Simulation summary

| Compound | Symmetry | System | observed | Theory | Remark | Result |
|---|---|---|---|---|---|---|
| TiRuO4(100) surface | #113 | 7.0-Å-thick slab | - | DFT-LDA | - | calculated energy band gap 0.00 eV |
| beta-GaS | - | - | band gap 2.53 eV (beta polytype, hexagonal, 300 K, photomodulated reflectance) | DFT-LDA | - | calculated widest gap in the density of states around EF 1.480 eV; calculated ε(lowest unoccupied) − ε(highest occupied) 1.480 eV |
| ordered Zr0.5Ti0.5N(11-20) surface | #166 | 7.8-Å-thick slab | - | DFT (PBEsol) | - | mean nearest-neighbor separation 2.057 angstrom; geometric slab thickness excluding atomic radii 6.102 angstrom; shortest interatomic contact 1.957 angstrom |
| 2H-CuInO2 | P63/mmc | (11-20) surface, 6.7 Å film | - | LDA+U | - | electron affinity 4.90 eV |
| RbAsF6(11-20) surface | #148 | 11.7-Å-thick slab | - | HSE03 | - | calculated minimum direct band gap 7.034 eV |
| CdZn2S2Se(100) surface | #119 | 5.9-Å-thick slab | - | DFT (PBEsol) | - | E_surf 0.49 J/m2 |
| HfZr3Ti2N6 | #8 | neutral point defect V_N (next to 2 Hf, 2 Ti and 2 Zr), 36-atom host supercell, chemical potentials taken from the elemental phases | - | SevenNet-0 (machine-learned potential) | - | formation enthalpy 2.92 eV |
| cubic WO3 | - | point defect N_O, dopant: N, 16.7% | - | LDA (VWN) | doubtful: the moment doesn't fit the electron count, so bands are partly filled on this k-mesh | total magnetization of the cell 0.889 Bohr magnetons; maximum site-projected spin moment 0.396 Bohr magnetons |